Simulation summary

WC-type tungsten mononitride, +2% biaxial strain in the (10-10) plane
functional: r²SCAN
remark: without LO-TO splitting
highest phonon wavenumber at q = 0 (without LO–TO splitting): 448 cm^-1

Al$_{5}$N$_{2}$As$_{3}$ in Imm2, No. 44
functional: PBEsol
N(E) within ~0.2 eV of E$_{F}$: 0.057 states/eV per atom
Voigt–Reuss–Hill shear modulus: 53.89 GPa
Young's modulus E in the Hill approximation: 137.6 GPa
Poisson's ratio (Hill): 0.277
longitudinal acoustic velocity (polycrystalline average): 6.745 km s⁻¹
transverse elastic wave velocity in the polycrystal: 3.746 km s⁻¹

Li$_{2}$BaAsP in I4mm, No. 107
functional: PBEsol
cell volume per atom: 20.3 Å3/atom

lithium hafnate in C2/m, No. 12
functional: PBEsol
static dielectric constant ε$_{0}$: 23.2

CdBi$_{3}$N in Pm$\bar{3}$m, No. 221
functional: AM05
cell volume per atom: 23.9 Å3/atom

Cu$_{2}$TlAlSe$_{2}$S$_{2}$ in P1, No. 1
functional: PBEsol
transverse elastic wave velocity in the polycrystal: 2.117 km s⁻¹
θ$_{D}$ from elastic constants: 254.9 K

Ta$_{3}$Sn in Cmmm, No. 65
functional: optB88-vdW
N(E) within ~0.4 eV of E$_{F}$: 0.707 states/eV per atom

Ba$_{2}$Zn$_{3}$CdO$_{6}$ in C2, No. 5
functional: evGW0@r²SCAN
theoretical band gap E$_{g}$: 2.81 eV

Ca2Si in Fm-3m, +4.5% uniaxial strain along [001], other dimensions held
functional: LDA
theoretical band gap E$_{g}$: 0.30 eV
measured: unstrained Ca2Si (Pnma): band gap = 0.9 eV (298 K)

Ta$_{2}$CN in P3m1, No. 156
functional: r²SCAN
heat of formation: -0.48 eV per atom

Cd$_{4}$PbS$_{5}$ in I4/mmm, No. 139
functional: AM05
N(E) within ~0.2 eV of E$_{F}$: 0.079 states/eV per atom

TaNi$_{3}$ in Fmmm, No. 69
functional: PBEsol
cell volume per atom: 11.9 Å3/atom
measured: TaNi3 (Pmmn): volume = 12.22 Å³/atom (diffraction)

Ta2TiWC3 in R3m
functional: HSE06
theoretical band gap E$_{g}$: 0.00 eV

Sr$_{2}$NiCuSb$_{2}$ in P$\bar{6}$m2, No. 187, +1.2% biaxial strain in the (0001) plane
functional: LDA
theoretical band gap E$_{g}$: 0.00 eV

Ir$_{2}$PtNiAl$_{2}$ in P4mm, No. 99
functional: HSEsol
remark: without LO-TO splitting
highest phonon wavenumber at q = 0 (without LO–TO splitting): 416 cm^-1

MgCd3Sn2O8 in R-3m
functional: PBEsol
Voigt–Reuss–Hill shear modulus: 41.92 GPa
Young's modulus E in the Hill approximation: 114.5 GPa
elastic constant C$_{11}$: 196.6 GPa
elastic constant C$_{12}$: 111.4 GPa
elastic constant C$_{13}$: 108.8 GPa

Heusler NbCo$_{2}$Al
functional: LAK
heat of formation: -0.42 eV per atom

RbCsS in P4/nmm, No. 129
functional: r²SCAN
cell volume per atom: 39.9 Å3/atom

Cu2ZnGeS3Te in Cm, shear strain of +3% between the [001] and [010] directions
functional: SevenNet-l3i5+D3(BJ) (machine-learned potential)
E$_{strain}$: 1.247 meV per atom
shear stress τ: 0.667 GPa

VW2NbSi8 in P4/mmm
functional: PET-OMat-S (machine-learned potential)
elastic constant C$_{44}$: 168.8 GPa
Poisson's ratio (Hill): 0.203
longitudinal acoustic velocity (polycrystalline average): 7.113 km s⁻¹
transverse elastic wave velocity in the polycrystal: 4.344 km s⁻¹
θ$_{D}$ from elastic constants: 596.1 K

SrMg2Rh in R3m
functional: PBEsol
N(E) within ~0.2 eV of E$_{F}$: 0.482 states/eV per atom
avg. Fermi velocity v$_{F}$: 5.147 10⁵ m/s
Voigt–Reuss–Hill shear modulus: 16.77 GPa
Young's modulus E in the Hill approximation: 44.11 GPa
elastic constant C$_{11}$: 74.75 GPa
elastic constant C$_{12}$: 42.48 GPa

TiAl$_{2}$ in P2$_{1}$/m, No. 11
functional: PBEsol
remark: doubtful: it relaxed to a cell whose proportions differ from the given one's by over 8%
cell volume per atom: 15.8 Å3/atom
measured: TiAl2 (Cmmm): volume = 16.09 Å³/atom (diffraction)

Ti$_{4}$IrRh in P4/mmm, No. 123
functional: r²SCAN
out-of-plane (c-axis) ρλ product: 24.28 10⁻¹⁶ Ω m²

rutile-type ruthenium(IV) oxide, +1.12% shear strain between [100] and [001]
functional: rMS-RPBEl
N(E) within ~0.2 eV of E$_{F}$: 0.505 states/eV per atom
E$_{strain}$: 0.496 meV per atom
shear stress τ: 1.328 GPa